Ag$_4$SnBi in No. 216, indium-on-bismuth substitution (In$_{\mathrm{Bi}}$), substituted fraction x = 1/4; HSE06; energy of substitution -0.14 eV
V$_2$MoFe in No. 123, cobalt-on-iron substitution (Co$_{\mathrm{Fe}}$), substituted fraction x = 1/8; PBEsol; energy of substitution 0.17 eV
Ta$_2$Co$_3$Cu$_3$(010) slab in No. 8, d$_{slab}$ = 7.2 Å; PBEsol; electron work function 4.61 eV
W$_2$NiB$_2$(010) slab in No. 71, d$_{slab}$ = 6.8 Å; HSE12s (remark: doubtful); electron work function 5.04 eV
Ba4Zn3F14 in P-62m; PBEsol; calculated E$_{gap}$ 4.87 eV
Ti$_5$CrN$_6$(010) slab in No. 12, d$_{slab}$ = 13.3 Å; HSE06 (remark: not the ground state); calculated E$_{gap}$ 0.00 eV
Ti$_8$Si in No. 139; WC (remark: doubtful: it includes the strain energy of another functional's geometry); E$_f$ -0.20 eV atom⁻¹
Ga4NPAs2 in Amm2, neutral As-on-Ga antisite (next to 2 As and 2 P), 32-atom cell; HSE06; calculated width of the largest electronic gap close to E$_F$ 0.687 eV; calculated HOMO-LUMO energy gap ΔE$_{HL}$ 0.687 eV
Zr$_2$TiSnTe$_8$ in No. 10; HISS; calculated E$_{gap}$ 0.00 eV
AgPbSeF in P4/nmm, (101) surface, 11.2 Å film; HISS (remark: doubtful: it includes the strain energy of another functional's geometry); γ$_{surf}$ 0.42 J/m^2
Sn$_2$TiO$_4$ in No. 135, germanium-on-titanium substitution (Ge$_{\mathrm{Ti}}$), substituted fraction x = 1/4; DD-RSH-CAM; calculated width of the largest electronic gap close to E$_F$ 2.382 eV; calculated HOMO-LUMO energy gap ΔE$_{HL}$ 2.382 eV; vs experiment: undoped Sn2TiO4 (P42/mbc): band gap 1.5 eV (powder, surface photovoltage spectroscopy)
Ti$_4$IrRh in No. 123, neutral rhodium-on-iridium antisite defect (Rh$_{\mathrm{Ir}}$), supercell size: 24 atoms; vdW-DF-cx; N(E) within ~0.4 eV of E$_F$ 0.617 states/eV per atom
MgZn3SSe3 in Cm, (010) surface, 10.0 Å film; HSE06; γ$_{surf}$ 0.38 J/m^2
Zn4Ga6AlIn5 in C2/m; HSE06; N(E) within ~0.4 eV of E$_F$ 0.328 states/eV per atom
SrAuBi(11-20) slab in No. 186, d$_{slab}$ = 9.6 Å; r2SCAN; CBM depth below vacuum 3.39 eV
CoPt$_2$Ni$_3$ in No. 156; PBEsol (remark: without LO-TO splitting); highest optical phonon frequency at Γ 287 cm^-1
Co$_2$AgAl$_4$ in No. 160; PBEsol; lattice constant a 2.783 Å; c-axis lattice parameter 43.56 Å; crystallographic density D$_x$ 5.689 g cm⁻³; average nearest-neighbor distance 2.508 Å; smallest interatomic separation 2.394 Å
Al4In3GaN8 in Cm; r2SCAN; E$_f$ -0.87 eV atom⁻¹
TaTi$_2$WMo$_2$ in No. 123; PBEsol; Debye temperature Θ$_D$ from the average sound velocity 271.2 K
Ti$_4$NiAl$_7$ in No. 71, neutral interstitial boron atom (B$_{\mathrm{i}}$), supercell size: 36 atoms; r2SCAN; maximum host-atom displacement 0.181 Å
MgCr2Te4 in Fd-3m, neutral Mg-on-Cr antisite, 28-atom cell, from the pure elements; r2SCAN; E$_{form}$ -0.27 eV
Hf$_3$ZrNb$_2$N$_6$ in No. 187, neutral nitrogen vacancy (V$_{\mathrm{N}}$) (next to 3 Hf and 3 Nb), supercell size: 48 atoms; r²SCAN+SOC; N(E) within ~0.4 eV of E$_F$ 0.334 states/eV per atom
Ag$_{12}$Sn$_2$BiSb in No. 139; r2SCAN; crystallographic density D$_x$ 9.992 g cm⁻³; average nearest-neighbor distance 2.969 Å; lattice constant a 6.084 Å; c-axis lattice parameter 16.72 Å; average bond length from Sb to its 12 closest atoms 3.023 Å; average bond length from Bi to its 12 closest atoms 3.054 Å
NiAuAgIn$_2$ in No. 156, neutral silver-on-gold antisite defect (Ag$_{\mathrm{Au}}$), supercell size: 30 atoms; PBEsol; average outward movement of the atoms coordinating the defect site 0.002 Å; maximum host-atom displacement 0.090 Å